Calculated properties

We ran r²SCAN on Ac3Si2O7Cl3 [P21] and found that its formation enthalpy is -3.37 eV/atom.

We ran r2SCAN+U on Rb3Co2F9 [C2] and found that its mean Bader charge on rubidium atoms is 0.92 e, its mean Bader charge on cobalt atoms is 1.95 e and its mean Bader charge on fluorine atoms is -0.74 e.

We ran r2SCAN+U on monoclinic La2ScVO6 [P21/c, No. 14] and found that its VB1–VB2 splitting in the spin channel of the VBM is 0.00 eV.

We ran r²SCAN on tetragonal Fe2NiRh9 [P4/mmm, No. 123] and found that its principal EFG component Vzz at the Fe site is -0.62 ×10²¹ V/m², its asymmetry parameter of the electric field gradient at Fe is 0.00, its principal EFG component Vzz at the Ni site is 0.38 ×10²¹ V/m², its asymmetry parameter of the electric field gradient at Ni is 0.00, its magnitude of CQ(Ni) is 1.48 MHz and its highest ν_NQR(Ni) is 0.738 MHz.

When rhombohedral Mg3AuZn8 [R3m, No. 160] is calculated with r²SCAN (remark: metallic, and in good metals electrons carry most of the heat), the K/G is 2.10, the vl is 4.45 km s⁻¹, the transverse speed of sound is 2.40 km s⁻¹, the average sound velocity is 2.68 km s⁻¹, the θD is 319 K and the minimal lattice thermal conductivity (k_min) is 0.82 W/m-K.

When rhombohedral Ca2Ag2Zn15 [R-3m, No. 166] is calculated with r²SCAN, the PDOS(EF) of calcium 3d orbitals per eV per atom of Ca is 0.65, the PDOS(EF) of silver 4d orbitals per eV per atom of Ag is 0.040 and the PDOS(EF) of zinc 3d orbitals per eV per atom of Zn is 0.008.

We ran r2SCAN+rVV10 on triclinic C14H11N3O2S [P-1, No. 2] and found that its a-axis hole effective mass is 2.0 m₀ and its hole mass mh along the reciprocal axis b* is 22 m₀.

We ran r²SCAN on monoclinic Hf2Ti3Fe2 [C2/m, No. 12] and found that its V/N is 16.6 Å3/atom.

Experiment gives Al (Fm-3m) a volume of 16.41 Å³/atom (diffraction). When hexagonal Al [P-62m, No. 189] is calculated with r²SCAN, the V/N is 16.2 Å3/atom.

When Ca2MnAlO6 [P21/c] is calculated with r2SCAN+U, the PDOS(EF) of calcium 3d orbitals per eV per atom of Ca is 0.042, the PDOS(EF) of manganese 3d orbitals per eV per atom of Mn is 0.016, the PDOS(EF) of aluminum 3p orbitals per eV per atom of Al is 0.008 and the PDOS(EF) of oxygen 2p orbitals per eV per atom of O is 0.47.

When fcc PdH is calculated with r²SCAN, the ε″ (interband, 0.5 eV) is 0.00, the ε″ (interband, 0.75 eV) is 0.45, the ε″ (interband, 1 eV) is 11, the ε″ (interband, 1.25 eV) is 15, the ε″ (interband, 1.5 eV) is 13 and the ε″ (interband, 2 eV) is 9.2.

When LaPd5Ge2 [Immm] is calculated with r²SCAN, the magnitude of CQ(Ge) is 38.3 MHz and the highest ν_NQR(Ge) is 6.33 MHz.